We ran PET-MAD-S 1.6+D3(BJ) (machine-learned potential) on InGaAlSb3 [P3m1] (-1% uniaxial strain along [1-100]) and found that its volume is 30.4 A^3/atom.
When ferrous selenide (FeSe) [P6₃mc, hexagonal] is calculated with rev-vdW-DF2, the volume is 16.2 A^3/atom. In the lab, FeSe (P4/nmm) shows a volume of 19.66 Å³/atom (295 K, diffraction).
We ran MACE-MPA-0 (machine-learned potential) on TiV2NbO8 [Cmmm] (+1.2% biaxial strain in the (100) plane) and found that its volume is 11.3 A^3/atom.
When ordered Ta₀.₂₅Nb₁.₇₅CN [C2, monoclinic] is calculated with DFT (r2SCAN), the volume is 11.2 A^3/atom.
When MoCo₂B₄ [Immm, orthorhombic] is calculated with DFT (PBE), the volume is 8.2 A^3/atom. In the lab, it shows a volume of 8.34 Å³/atom (diffraction).
We ran DFT-LDA on ordered SnS₁.₅Se₀.₅ [Pm, monoclinic] (+2% isotropic strain within the (100) plane) and found that its volume is 22.9 A^3/atom.
We ran r²SCAN+D3(BJ) on H2SeO4 [P212121] (+1% uniaxial strain along [010]) and found that its volume is 10.9 A^3/atom. Experiment gives unstrained H2SeO4 (P212121) a volume of 11.54 Å³/atom (diffraction).
When NaNbS₂ [P6₃/mmc, hexagonal] (+3% isotropic strain within the (101̄0) plane) is calculated with revPBE, the volume is 19.3 A^3/atom. As measured, unstrained NaNbS2 (P63/mmc) has a volume of 17.81 Å³/atom (diffraction).
We ran PET-MAD-S 1.6 (machine-learned potential) on Mg₁₇La₂ [P6₃/mmc, hexagonal] (-1% isotropic strain within the (112̄0) plane) and found that its volume is 24.1 A^3/atom. As measured, unstrained Mg17La2 (P63/mmc) has a volume of 25.05 Å³/atom (diffraction).
When Cu₇In₃ [C2, monoclinic] ([010] axis strained uniaxially by +1%) is calculated with DFT (PBE), the volume is 15.1 A^3/atom. As measured, unstrained Cu7In3 (P-1) has a volume of 14.67 Å³/atom (diffraction).
We ran DFT (PBEsol) on C15 Au₂Pb (-1% isotropic strain within the (001) plane) and found that its volume is 20.8 A^3/atom. In the lab, unstrained Au2Pb (Fd-3m) shows a volume of 20.75 Å³/atom (diffraction).
We ran DFT-LDA on Ga₂BP₃ [P3m1, trigonal] and found that its volume is 16.9 A^3/atom.
We ran PET-OMAD-S (machine-learned potential) on ordered InAs₀.₂₅P₀.₇₅ [Cm, monoclinic] (46% unlike-species pairs, Cm ordering) and found that its volume is 26.1 A^3/atom.
We ran DFT (PBE) on hafnium orthosilicate (HfSiO₄) [Cmmm, orthorhombic] and found that its volume is 10.5 A^3/atom. In the lab, HfSiO4 (I41/amd) shows a volume of 10.73 Å³/atom (diffraction).
We ran PET-OMat-S (machine-learned potential) on rock-salt vanadium monocarbide [Fm3̄m, cubic] (-2% isotropic strain within the (001) plane) and found that its volume is 8.7 A^3/atom. As measured, unstrained VC (Fm-3m) has a volume of 9.14 Å³/atom (diffraction).
When WReO6 [P4/mmm] (+1% uniaxial strain along [001]) is calculated with AM05, the volume is 13.7 A^3/atom.